Calculated properties

La2Mg16Al in R3m was studied in r²SCAN, where its ΔHf equals -0.09 eV per atom.
Within r2SCAN+rVV10, Ba9Ga8C48 in P-6m2 is found to have a ΔHf of -0.19 eV per atom.
Within HSE, Sr7W5O22 in P-1 is found to have a ΔHf of -2.67 eV per atom.
Within r²SCAN, Ta2VC3 in P-3m1 is found to have a ΔHf of -0.61 eV per atom.
Within r²SCAN, Na2Zn11S12 in P-4m2 is found to have a ΔHf of -1.01 eV per atom.
Within r²SCAN, Cu3Fe2IrO6 in C2/m is found to have a ΔHf of -1.01 eV per atom.
La7Ni8ScO16(O2)8 in P1 was studied in r2SCAN+U, where its ΔHf equals -1.87 eV per atom.
Within r2SCAN+rVV10, BiSnNb2S4 in P3m1 is found to have a ΔHf of -0.91 eV per atom.
Within r²SCAN, Sc2Zr2Ge3Se in Cmcm is found to have a ΔHf of -1.12 eV per atom.
Within HSE, Sb2O5 in C2/c is found to have a ΔHf of -1.21 eV per atom. When it is measured, the formation enthalpy is -971.9 kJ/mol (298 K, Barin thermochemical tables).
Within r²SCAN, Pt2Ag2Hg in I4/mmm (no spin) is found to have a ΔHf of -0.01 eV per atom.
Al2Se3 in Cc was studied in r²SCAN, where its ΔHf equals -1.00 eV per atom. Experimentally, it has a formation enthalpy of -566.8 kJ/mol, or -1.175 eV/atom (powder, 298 K, tabulated standard enthalpy of formation).
Within r²SCAN, Be5Sb2Te4 in I4_1/amd is found to have a ΔHf of -0.32 eV per atom.
Within r2SCAN+rVV10, KGaTe2 in C2/c is found to have a ΔHf of -0.82 eV per atom.
Ir2AgP2Cl in I4/mmm was studied in GGA-PBEsol, where its ΔHf equals -0.45 eV per atom.
Ni12Ga4B in P4/mmm was studied in GGA-PBEsol, where its ΔHf equals -0.35 eV per atom.
Within r²SCAN, Fe4BeGeB2 in I4/mcm is found to have a ΔHf of -0.15 eV per atom.
Within r2SCAN+rVV10, Sr2Mg12Mn4Rh9Pd8 in P-3m1 is found to have a ΔHf of -0.53 eV per atom.
Li13Ag3Co16C64O64 in R3m was studied in r²SCAN, where its ΔHf equals -0.78 eV per atom.
PuBO3 in R-3c was studied in r²SCAN, where its ΔHf equals -3.10 eV per atom.
Within r²SCAN, Ca3SiO5 in I4/m is found to have a ΔHf of -3.24 eV per atom. In experiments on Ca3SiO5 (phase not stated), the formation enthalpy is -2929.2 kJ/mol, or -3.3732 eV/atom (single crystal, 298 K).
Within r2SCAN+rVV10, Mg2GeSiP4 in I-4 is found to have a ΔHf of -0.46 eV per atom.
Within HSE, lizardite (Mg3Si2O5(OH)4) in P31m is found to have a ΔHf of -2.33 eV per atom. Measurements on Mg3Si2O5(OH)4 (serpentine) find a formation enthalpy of -1044 kcal/mol (298 K).
Within r2SCANh, MoZn4In7Sn4P15Cl in P1 is found to have a ΔHf of -0.29 eV per atom.